Calculated properties

HSE06 run on BiBa2Te (space group P6_3/mmc) finished: calculated Eg = 1.07 eV
PBE run on GdCrO3 (space group Pnma) finished: largest site-resolved magnetic moment = 6.78 μB, saturation magnetic polarisation Js = 0.00 T, ferromagnetic stabilization energy relative to the lowest competing magnetic order = -49 meV per magnetic atom
r²SCAN run on MgFe2As (space group Cmcm) finished: formation energy = -0.20 eV per atom
r²SCAN run on rhenium oxide trichloride (space group P4_2/mnm) finished: formation energy = -1.09 eV per atom
r2SCAN+rVV10 run on Rb2LaS2 (space group R-3m) finished: formation energy = -1.72 eV per atom
r2SCAN+U fit to orders run on Fe2K3F7 (space group I4/mmm) finished: spin-wave bandwidth from exchange constants fitted to magnetic orderings = 17 meV, Weiss constant from a fit to ordered spin states = -139 K, spin-wave velocity vsw from exchange constants fitted to different magnetic orders = 6.8 km/s, mean-field T_N from exchange constants fitted to magnetic orderings = 133 K
r2SCAN+U run on Na2MoO3(SeO3) (space group P213) finished: net spin moment = 0.00 μ_B/atom
r2SCAN+U run on KU2O6 (space group P4/nmm) finished: theoretical density = 6.69 g cm⁻³, decomposition energy (negative if stable) = 33 meV per atom
HSE06 run on AgInTe2 (space group Cmmm) finished: calculated Eg = 0.72 eV; vs measured: AgInTe2 (I-42d): band gap 0.96 eV
r2SCAN+rVV10 run on CdBiO2Br (space group I4mm) finished: formation energy = -1.26 eV per atom
r²SCAN run on double perovskite MgSr2TeO6 (space group I4/m) finished: theoretical density = 5.65 g cm⁻³, decomposition energy (negative if stable) = -64 meV per atom, atomization energy per atom = 5.01 eV per atom
r2SCAN+U run on VCsO2 (space group Pnma) finished: mean atomic volume = 19.4 Å^3/atom
HSE06 with spin-orbit coupling run on TaKS3 (space group P2_1) finished: Eg (HSE06+SOC) = 0.86 eV, valence-band-edge spin splitting calculated with HSE06 = 0.000 meV, Rashba parameter at the valence band maximum (HSE06) = 0.03 eV Å, CBM spin splitting (HSE06) = 13 meV, HSE06 Rashba coefficient αR at the CBM = 0.22 eV Å, uniaxial spin fraction at the CB edge (HSE06) = 93 %
r²SCAN run on NaHfTaWO8 (space group I-4) finished: theoretical density = 8.39 g cm⁻³, atomization energy per atom = 6.70 eV per atom
r²SCAN run on Gd2Os5Ga9 (space group I4/mmm) finished: formation energy = -0.35 eV per atom
r2SCAN+rVV10 run on Ta7Co4B7Te2 (space group Cm) finished: formation energy = -0.51 eV per atom
rev-vdW-DF2 run on tetraphosphorus octaoxide (space group C2/c) finished: mean atomic volume = 13.7 Å^3/atom
r²SCAN run on Nb2CAs MAX phase (space group P63/mmc) finished: mean atomic volume = 14.4 Å^3/atom
r2SCAN+rVV10 run on KHPO3F (space group P2_1) finished: mean atomic volume = 13.4 Å^3/atom
r2SCAN+rVV10 run on Mg2Rb3Cl4F7 (space group I4/mmm) finished: net spin moment = 0.00 μ_B/atom
r²SCAN run on Ti2MnCo2Sb3 (space group P31) finished: mean atomic volume = 18.4 Å^3/atom
r²SCAN run on MnNiTe (space group P4/nmm) finished: calculated Eg = 0.12 eV
r²SCAN run on Co4CaB4 (space group P4_2/n) finished: largest site-resolved magnetic moment = 0.24 μB, saturation magnetic polarisation Js = 0.11 T, absolute DOS spin polarization at EF = 40 %, ferromagnetic stabilization energy relative to the lowest competing magnetic order = 0.7 meV per magnetic atom
HSEsol run on SnAg2Te2 (space group R-3m) finished: net spin moment = 0.00 μ_B/atom
PBE+U run on VMnO3 (space group Cc) finished: formation energy = -2.26 eV per atom
PBE run on ScEu2O3Cl (space group P4/nmm) finished: largest site-resolved magnetic moment = 6.71 μB, saturation magnetic polarisation Js = 1.39 T, ferromagnetic stabilization energy relative to the lowest competing magnetic order = 0.3 meV per magnetic atom
PBE run on TaOs3 (space group Pm-3m) finished: formation energy = -0.13 eV per atom
r2SCAN+rVV10 run on Rb2Te2 (space group Pbam) finished: formation energy = -1.03 eV per atom
r2SCAN+rVV10 run on Rb6La2I7Br5 (space group P1) finished: decomposition energy (negative if stable) = 41 meV per atom
HSE06 run on CdPoO3 (space group Cc) finished: calculated minimum vertical gap between the valence and conduction bands = 3.77 eV
DD-r2SCANH with spin-orbit coupling run on RhMgCaH5 (space group P4/nmm) finished: difference between the lowest direct and fundamental band gaps (E_dir − Eg) in DD-r2SCANH = 0.85 eV
r²SCAN run on Ta3Gd2N5 (space group P6_3/mmc) finished: theoretical density = 12.93 g cm⁻³, decomposition energy (negative if stable) = 77 meV per atom, atomization energy per atom = 7.04 eV per atom, DOS(EF) = 0.03 per eV per atom